Simulation summary

formula	symmetry	system	method	result	experimental value
(01-15)-oriented Pd4Zn surface	R-3m	-	r2SCAN meta-GGA	specific surface energy 1.39 J/m2	-
Cu5Ag3	P4/mmm	-	r2SCAN meta-GGA	incompressibility 131 GPa	-
ScRuIn	P-62m	-	r2SCAN meta-GGA	heat of formation -0.40 eV per atom	-
(112)-oriented LiAg3Cu4Al8Te16 surface	I-4	-	r2SCAN meta-GGA	specific surface energy 0.37 J/m2	-
Sc2TiN3	I4/mmm	-	r2SCAN+rVV10	density 4.70 g/cm^3; energy relative to competing phases 23 meV per atom; cohesive energy (E_coh) 6.78 eV per atom; D(EF) 0.22 per eV per atom	-
monoclinic RbTaO3	C2/m	-	DD-r2SCANH with spin-orbit coupling	DD-r²SCANH Eg(min. direct) − Eg(fundamental) 0.10 eV	-
Tm4PtGe3	Pmm2	-	r2SCAN meta-GGA	density 10.44 g/cm^3; energy relative to competing phases 30 meV per atom; D(EF) 0.54 per eV per atom	-
TlCu2TaS4	Ama2	-	r2SCAN meta-GGA	V/N 23.5 A^3/atom	volume 23.07 Å³/atom (diffraction)
Mn3GaAl2	Cmmm	-	r2SCAN meta-GGA	heat of formation -0.30 eV per atom	-
HfZr2Se6	P-3m1	-	r2SCAN meta-GGA	incompressibility 25 GPa	-
OsZn16Sn15Sb16P16	P1	-	r2SCAN+rVV10	calculated VBM–CBM gap 0.50 eV	-
NiZr2Te4	Cm	-	r2SCAN+rVV10	minimum site-exchange energy of two unlike atoms 2.83 eV	-
NbMo4Ni4P4	I4/m	-	r2SCAN meta-GGA	density 8.45 g/cm^3; energy relative to competing phases 26 meV per atom; cohesive energy (E_coh) 5.29 eV per atom; D(EF) 0.42 per eV per atom	-
La2MgO2Se2	P-4m2	-	DD-RSH-CAM with spin-orbit coupling	calculated DD-RSH-CAM minimum direct gap minus fundamental gap 0.00 eV	-
KGe2N3	Cmc2_1	-	derived from HSE06, and from the study of doping limits (r2SCAN, against HSE06's band edges)	separation of the n-type and p-type Fermi-level pinning energies 2.38 eV	-
Hg15Cd16CoO16Se16	P1	-	r2SCAN meta-GGA	density 7.78 g/cm^3; energy relative to competing phases 139 meV per atom; cohesive energy (E_coh) 2.43 eV per atom	-
MgZn2O3	Cmc21	-	HSE06 hybrid DFT	heat of formation -1.94 eV per atom	-
BaP8	P-1	-	r2SCAN+rVV10	heat of formation -0.41 eV per atom	-
Ca2SnGe2	P4/mbm	-	r2SCAN meta-GGA	density 4.66 g/cm^3; energy relative to competing phases 19 meV per atom; cohesive energy (E_coh) 3.65 eV per atom; D(EF) 0.39 per eV per atom	-
rhombohedral LaOF	R-3m	-	r2SCAN meta-GGA	calculated VBM–CBM gap 4.67 eV	-
HfZr2Ni4Sb4	I-42m	-	r2SCAN meta-GGA	density 8.17 g/cm^3; energy relative to competing phases 1 meV per atom; cohesive energy (E_coh) 4.94 eV per atom	-
Hf3Se2	P63/mmc	(10-10) surface	r2SCAN+D4	work function Φ 4.06 eV	-
Sr8InAl11O24Se2	P-4	-	HSE06 hybrid DFT	heat of formation -2.99 eV per atom	-
(010)-oriented Sc4GaTe3 surface	P2/c	-	r2SCAN meta-GGA	specific surface energy 0.67 J/m2	-
(0001)-oriented Co2AlGe2 surface	P-3m1	NSP calculation	r2SCAN meta-GGA	specific surface energy 1.10 J/m2	-
(100)-oriented CaY2S4 surface	Pnma	-	r2SCAN meta-GGA	ionization energy 5.54 eV	-
(110)-oriented NdPt2Zn9 surface	I4_1/amd	slab: large	BEEF-vdW, on RPBE's structures	BEEF-vdW chlorine adsorption energy E_ads -1.98 eV; BEEF-vdW adsorption energy of OH -1.21 eV; ΔE_Cl* − ΔE_OH* (BEEF-vdW) -0.768 eV	-
Ag2SiF6	P-3m1	-	G0W0 from r2SCAN (with r2SCAN's spin-orbit coupling added)	calculated spin-orbit-corrected G0W0 minimum direct gap 6.22 eV; calculated ΔEg (direct minus fundamental, SOC-corrected G0W0) 0.20 eV	-
AgCuCdSiS4	Pc	-	r2SCAN meta-GGA	incompressibility 70 GPa	-
Ba3Sr4O7	Immm	-	an optimally tuned hybrid (PBE-based, with a spin-orbit correction)	calculated Eg,dir − Eg,fund (OT hybrid functional) 0.01 eV	-
SrCaCrNbO6	Pc	-	r2SCAN+U	density 5.15 g/cm^3; energy relative to competing phases 13 meV per atom	-
Hg2Cd2ZnTe5	I-4m2	-	the study of doping limits (r2SCAN+rVV10, against HSE06's band edges)	upper limit of the Fermi level under n-type doping, measured down from the CBM -0.10 eV; p-type pinning level E_pin − E_VBM -0.35 eV	-